formula & symmetry & system & functional & remark & average volume per atom [Å^3/atom] & lab value \\
\hline
trigonal Co$_{3}$Cu$_{5}$Pt$_{4}$ & P3m1 & - & HSE12s & doubtful: the cell isn't fully relaxed & 13.7 & - \\
trigonal Fe$_{3}$Mn$_{2}$Ni$_{5}$ & P3m1 & - & MACE-MPA-0 (machine-learned potential) & - & 11.1 & - \\
CoNi2Ag3Pt6 & Pm & - & EAM (force field) & - & 14.2 & - \\
monoclinic Ge$_{3}$Ta$_{2}$Zr$_{2}$ & C2/m & - & r2SCAN meta-GGA & - & 18.3 & - \\
tetragonal NaNbO$_{6}$W & P-42$_{1}$m & - & DFT (PBEsol) & - & 12.5 & - \\
Hf2TiRu & P4/mmm & - & DFT (PBEsol) & - & 17.7 & - \\
ScPbIO6 & P312 & - & B3LYP & - & 15.1 & - \\
tetragonal NbSbVZr & I4/mmm & - & SOGGA & - & 18.1 & - \\
orthorhombic Hf$_{3}$Si$_{4}$Ta$_{3}$ & Amm2 & +1% [100] uniaxial strain & PET-OMAD-S (machine-learned potential) & - & 16.5 & - \\
orthorhombic K$_{2}$O$_{2}$Pd & Cmc2$_{1}$ & - & r2SCAN meta-GGA & - & 16.6 & - \\
orthorhombic BiPd$_{5}$ & Cmme & - & DFT (PBEsol) & - & 16.0 & - \\
hexagonal Co$_{3}$Ni & P-6m2 & pressure: 8 GPa & EAM (force field) & - & 10.7 & - \\
HfZrTi2Pd2 & P4mm & - & SevenNet-0 (machine-learned potential) & - & 18.3 & - \\
tetragonal calcium titanium trioxide perovskite & - & - & rigid-ion Morse (force field) & - & 11.3 & volume 11.76 Å³/atom (298 K, diffraction) \\
rhombohedral Al$_{4}$InN$_{7}$Sc$_{2}$ & R3m & +1% (0001) biaxial strain & r2SCAN meta-GGA & - & 12.5 & - \\
cubic CoPt$_{7}$ & Fm-3m & spin-polarized, FM & r2SCAN meta-GGA & - & 14.9 & - \\
orthorhombic CuLa$_{2}$Sn$_{6}$ & Amm2 & +2% (001) biaxial strain & PET-OMAD-S (machine-learned potential) & - & 26.8 & - \\
Y4P3Bi & Pm-3m & at 1 GPa & HSE06 hybrid DFT & - & 24.6 & - \\
trigonal C$_{4}$Nb$_{6}$TaV & P3m1 & - & DFT (PBEsol) & - & 13.4 & - \\
HfIrSb & P-42m & - & DFT (PBEsol) & - & 21.1 & - \\
tetragonal CoPt$_{6}$Sn & P4/mmm & +1% (001) biaxial strain & DFT (PBEsol) & - & 15.2 & - \\
Mg3Zn3S4Se2 & P3m1 & +1% uniaxial strain along [1-100] & r2SCAN meta-GGA & - & 22.2 & - \\
orthorhombic NNbO$_{2}$Sr & Ima2 & - & r2SCAN meta-GGA & - & 13.5 & - \\
TiRhCu2 & I4/mmm & - & BLYP & - & 14.1 & - \\